{"compound": "CuAg2Co", "space_group": "R3m, #160", "method": "PET-OMat-S (machine-learned potential)", "bulk elastic modulus [GPa]": 117}
{"compound": "Al4CuRu3", "space_group": "P4/mmm, #123", "system": "neutral vacancy on the Ru sublattice (site 1 of 3), 32-atom cell", "method": "DFT-PBEsol", "DOS near EF (about ±0.4 eV) [states/eV per atom]": 0.429}
{"compound": "CoTa4Si", "space_group": "P4/mcc, #124", "method": "DFT (r2SCAN)", "cell length a [Å]": 6.171, "lattice constant c [Å]": 4.971, "density [g/cc]": 14.22, "mean distance to the closest neighbouring atom [Å]": 2.540, "minimum distance between any two atoms [Å]": 2.486, "measured": "a = 6.178, c = 4.984 Å (polycrystal, 300 K, powder X-ray Rietveld)"}
{"compound": "W4Ti3(010)", "space_group": "Fmm2, #42", "system": "11.3 Å film", "method": "DFT (r2SCAN)", "mean distance to the closest neighbouring atom [Å]": 2.686, "slab thickness d between the centres of the outermost atoms [Å]": 9.361, "minimum distance between any two atoms [Å]": 2.624}
{"compound": "MoTaC2", "space_group": "P-6, #174", "system": "neutral vacancy on the Mo sublattice (3-fold site), 36-atom cell", "method": "DFT (r2SCAN)", "mean outward NN displacement Δr around the defect [Å]": 0.315, "maximum host-atom displacement Δr_max [Å]": 0.315}
{"compound": "Pd4PtIrGe8", "space_group": "P-1, #2", "method": "PET-OMat-S (machine-learned potential)", "bulk elastic modulus [GPa]": 114}
{"compound": "La5CoAu2", "space_group": "Pbam", "system": "(010) surface, 12.4 Å film", "method": "DFT (r2SCAN)", "mean distance to the closest neighbouring atom [Å]": 2.881, "slab thickness d between the centres of the outermost atoms [Å]": 11.44, "minimum distance between any two atoms [Å]": 2.685}
{"compound": "ZnCdSeTe", "space_group": "Cc, #9", "system": "Cu on the Zn site, 1 in 8", "method": "hybrid DFT (HSE06)", "calculated electronic gap between occupied and empty levels [eV]": 0.000}
{"compound": "Cu4IrNb", "space_group": "F-43m, #216", "system": "neutral Cu antisite on the Ir site, 24-atom cell, from the pure elements", "method": "r²SCAN+SOC", "E_f [eV]": 1.58}
{"compound": "Ru6ZrHf5", "space_group": "Cmmm, #65", "system": "neutral Zr antisite on the Hf site (site 3 of 3), 36-atom cell, from the pure elements", "method": "MACE-MPA-0 (machine-learned potential)", "E_f [eV]": 0.34}
{"compound": "In5Pt(110)", "space_group": "I4/mcm, #140", "system": "10.5 Å film", "method": "optPBE-vdW", "remark": "doubtful: it includes the strain energy of another functional's geometry", "surface energy γ [J/m2]": 0.52}
{"compound": "CaB2N4H16", "space_group": "C2/m, #12", "system": "neutral B antisite on the N site, 69-atom cell, from the pure elements", "method": "rVV10", "E_f [eV]": 0.10}
{"compound": "Ga2Mg(110)", "space_group": "I4/mmm, #139", "system": "4.3 Å film", "method": "r²SCAN+SOC", "remark": "doubtful", "DOS near EF (about ±0.2 eV) [states/eV per atom]": 0.476}
{"compound": "Si4C3Ge", "space_group": "Pmn2_1, #31", "system": "neutral vacancy on the Ge sublattice, 32-atom cell, from the pure elements", "method": "DFT-PBEsol", "E_f [eV]": 0.35}
{"compound": "CsNa2Bi", "space_group": "Pmmn", "system": "Ge substituting for Bi, 12.5% Ge", "method": "mTASK", "calculated max. energy gap near EF [eV]": 1.967, "calculated electronic gap between occupied and empty levels [eV]": 0.000}
{"compound": "AlY", "space_group": "Cmcm, #63", "method": "DFT-PBEsol", "average volume per atom [Å3/atom]": 23.8}